LiSrP3O9 (P-1): theory against experiment

Volume. Calculations give 12.18 Å³/atom with r²SCAN+rVV10 and 12.5 Å³/atom with DFT-r2SCAN. In the lab it is 12.39 Å³/atom (296 K, diffraction).